Computed values

rev-vdW-DF2 gives Pt3Te4 [R-3m, #166] (with the lattice vectors of Pb3Te4) a mean distance to the closest neighbouring atom of 2.845 angstrom and a mean distance d_avg of the 6 nearest atoms from the Pt site of 2.878 angstrom.
PET-MAD-S 1.6 (machine-learned potential) predicts that AuCu5 [P-62m, #189] has a ΔE_f of 0.00 eV/atom.
PET-OMat-S (machine-learned potential) gives EuSrTi2O6 [I-42m] (at 6 GPa) an average volume per atom of 11.8 Å³/atom.
r2SCAN+D3(BJ) predicts that Cl2Rb [I4/mmm, #139] ((110) in-plane biaxial strain of +1.5%) has a directional harmonic mean hole mass ⟨1/m_h*⟩⁻¹ of 1.192 mₑ, a ΔE vs. the undeformed cell of 1.327 meV per atom and an average in-plane stress (tensile positive) of 0.400 GPa.
PBEsol predicts that Al6LaMn [P4/mmm, #123] has a net magnetic moment μ of 0.30 μB per atom.
r2SCAN gives zinc-blende MgSe [F-43m] (+2.25% shear strain between [001] and [110]) an electron band mass of 0.21 mₑ.
r2SCAN gives BeP2 [P21/c] (remark: doubtful) an electron band mass of 0.45 mₑ.
rev-vdW-DF2 gives Se5Te3W4 [Cm, #8] a calculated direct gap E_g,dir of 1.022 eV.
r2SCAN gives Al2GeMgO6 [R3, #146] an electron band mass of 0.43 mₑ.
HSEsol+SOC gives Mo4WAl [C2/m] (-2% biaxial strain in the (001) plane) a calculated bandgap of 0.00 eV.
PBEsol predicts that Mn3Ni7 [C2/m] (remark: not the ground state) has a ΔE_f of -0.05 eV/atom.
LDA predicts that FPS3 [Pc, #7] ((100) in-plane biaxial strain of +3.6%) has an electron band mass of 1.74 mₑ.
SCAN+rVV10 predicts that In5S9Sb [P31m, #157] has an average volume per atom of 23.0 Å³/atom.
r2SCAN+rVV10 gives MnGeO4 [C2/m] a directional harmonic mean hole mass ⟨1/m_h*⟩⁻¹ of 2.247 mₑ, an arithmetic mean of the Voigt and Reuss shear moduli of 52.44 GPa, an aggregate Young's modulus Y (VRH) of 129.7 GPa, a largest local magnetic moment (spin contribution) of 2.703 Bohr magnetons and a Poisson's ratio ν_H in the Hill approximation of 0.237.
evGW0@PBEsol predicts that Cu2ZnSiS4 [Pc] has a calculated direct gap E_g,dir of 2.736 eV. Experiment gives Cu2ZnSiS4 (wurtz-stannite, Pmn21) a smallest direct gap of 3.32 eV (300 K).
HSE06 gives Hg2S3Se3Zn4 [P3m1, #156] a ΔE_f of -0.66 eV/atom.
vdW-DF3-opt2 gives Au6La2Zn [P-3m1, #164] a DOS within ~0.2 eV of E_F of 0.418 states/eV per atom.
r2SCAN predicts that CaO3Sn [P4/mbm, #127] has an average volume per atom of 12.6 Å³/atom. Experimentally, CaO3Sn (Pm-3m) has a volume of 10.97 Å³/atom (diffraction).
HSE06+D3(BJ) gives C6H6N2O2Te [P-1] (at 0.5 GPa) an average volume per atom of 11.0 Å³/atom.
MACE-MPA-0 (machine-learned potential) gives Co3Ga2 [P4/mmm] a second-order elastic constant C44 of 114.3 GPa, a Poisson's ratio ν_H in the Hill approximation of 0.322, a longitudinal sound velocity v_l (polycrystalline) of 5.620 km s⁻¹, an aggregate shear-wave velocity V_S of 2.877 km s⁻¹ and an elastic-constant Debye temperature T_D of 421.1 K.
LDA gives Sn3SiC [Ima2] (at 2 GPa) (remark: doubtful) a DOS within ~0.2 eV of E_F of 0.295 states/eV per atom.
r2SCAN+D3(BJ) gives GeH4 [C2/c, #15] (under 2 GPa pressure) a calculated bandgap of 5.39 eV.
HSE06 gives B2 PuS a DOS within ~0.2 eV of E_F of 0.456 states/eV per atom, a spin polarization near the Fermi level of 99.70 % and a largest local magnetic moment (spin contribution) of 5.383 Bohr magnetons.
r2SCAN predicts that CoMnNi8Pd2 [P-1, #2] ((001) in-plane biaxial strain of +1.6%) has a largest local magnetic moment (spin contribution) of 3.832 Bohr magnetons.
SevenNet-0 (machine-learned potential) predicts that CaO6SeTi [P-31c, #163] has an arithmetic mean of the Voigt and Reuss shear moduli of 45.53 GPa, an aggregate Young's modulus Y (VRH) of 118.5 GPa, a maximum phonon frequency at Γ (simulation cell) of 712.3 cm⁻¹, an E − E(P312 ordering) of -0.155 meV per atom, a Poisson's ratio ν_H in the Hill approximation of 0.302 and a longitudinal sound velocity v_l (polycrystalline) of 6.399 km s⁻¹.
LDA gives CTe2 [Pbcn, #60] (remark: doubtful) an electron band mass of 0.67 mₑ.
PET-OMAD-S (machine-learned potential) predicts that Ga2Ti3 [P4/mbm, #127] has a bulk modulus B of 119 GPa.
SOGGA predicts that Mg2ZnAl [P4mm] has a bulk modulus B of 54 GPa.
r2SCAN predicts that Cs2TaCl6 [P-3m1] (on the lattice of Cs2TaBr6) has a DOS within ~0.2 eV of E_F of 1.411 states/eV per atom.
r2SCAN gives Cu4HgSe6Sn2Te2Zn [Cm, #8] (uniaxial [010] strain of -1.5%) a longest Sn–X distance (X = first-shell neighbor) of 2.794 angstrom and a mean lateral strain ε_lat of 0.469 %.
PBEsol gives MnFeSi [Cm] a net magnetic moment μ of 0.00 μB per atom.
HSE06 gives TlNiAlF6 [P312] (+2.4% biaxial strain in the (0001) plane) a unit cell dimension a of 5.285 angstrom, a lattice constant c of 6.020 angstrom, a crystal density of 4.608 g cm⁻³, a mean distance to the closest neighbouring atom of 1.967 angstrom, a d_min(F–first shell) of 1.831 angstrom and a longest F–X distance (X = first-shell neighbor) of 2.045 angstrom.